First-principles data

Formula	Symmetry	System	Method	Remark	Volume [A^3/atom]	experimental value
Heusler MnCo2Si	-	-	PBE	-	11	volume 11.09 Å³/atom (diffraction)
Al3 As4 In4 P3	R3m	(0001) biaxial strain, ε = -1%	GFN1-xTB (tight binding)	-	24	-
C1 Cr1 N1 W1	P3m1	-	SevenNet-l3i5 (machine-learned potential)	-	10	-
Hg3S2Se	Cc	-	revPBE	-	29	-
S2 Se1 Sn4 Te1	Pm	(001) biaxial strain, ε = -1%	rev-vdW-DF2	-	27	-
wurtzite ZnS	P63mc	-2.4% biaxial strain in the (11-20) plane	revPBE	-	20	unstrained ZnS (P63mc): volume 19.81 Å³/atom (diffraction)
Hg1 S6 Zn5	P3m1	-	PBE+D3	-	21	-
Ga5 In1 P6	Cm	-	PBEsol	-	21	-
Fe3Co	Cmmm	-	LDA	-	10	-
C4 Nb1 Si2 Ti1	P3m1	(0001) biaxial strain, ε = -2.4%	PET-OMAD-S (machine-learned potential)	-	12	-
Al1 Cu4 In3 O8	C2/m	(001) biaxial strain, ε = +1.5%	SevenNet-l3i5 (machine-learned potential)	-	13	-
Ti2Nb3Mo3	Pmm2	+2.4% biaxial strain in the (010) plane	PET-MAD-S 1.6 (machine-learned potential)	-	17	-
Co6 Nb1 W1	P-6m2	-	PBEsol	-	11	-
As1 Ba2 Co4 P3	Amm2	-	PBE	-	18	-
Al1 Fe3 H1	Pm-3m	-	PBEsol	-	10	-
Sr2InVS6	Pmm2	at 2 GPa	PBEsol	-	23	-
Ge1 O6 Sn1 Zn2	R3	-	optB88-vdW	-	11	-
Ge2 Si1	C2/m	(001) biaxial strain, ε = +1%	PBEsol	-	22	-
Ge1 N8 Si5	Pm	-1.5% uniaxial strain parallel to [010]	PBE	-	11	-
β-Mg3As2	P-3m1	(10-10) biaxial strain, ε = -2%	revTPSS	-	21	unstrained Mg3As2 (Pn-3m): volume 22.70 Å³/atom (diffraction)
F1 N1 Pb1 Sn1	Amm2	-	rev-vdW-DF2	-	19	-
C1 Li4 O6 Zr1	C2	-	r²SCAN+rVV10	-	11	-
As1 In1 O4	P3121	-	MACE-MPA-0 (machine-learned potential)	-	17	-
O5 P1 V1	C2/m	-	PBEsol	-	12	O5 P1 V1 (Pnma): volume 11.87 Å³/atom (diffraction)
Mo1 Nb3 Ru5 Ti1	Pm	-	r2SCAN	-	15	-
Nb3 O8 V1	Cmmm	-1% uniaxial strain parallel to [010]	PBEsol	not the ground state	11	-
rock salt NaCl	-	-	RPBE	-	25	volume 22.19 Å³/atom (diffraction)
B6 Sb1	R-3m	-	PET-MAD-S 1.6+D3(BJ) (machine-learned potential)	-	10	-
Hf1 Mo1 N2 O2	C2/m	-	PET-OMat-S (machine-learned potential)	-	14	-
marcasite-type RuSb2	-	-	PBE	-	22	volume 21.05 Å³/atom (diffraction)
Zn2SeTe	R-3m	-	MACE-MPA-0 (machine-learned potential)	-	21	-
Hg2SeTe	P3m1	-	r2SCAN	-	33	-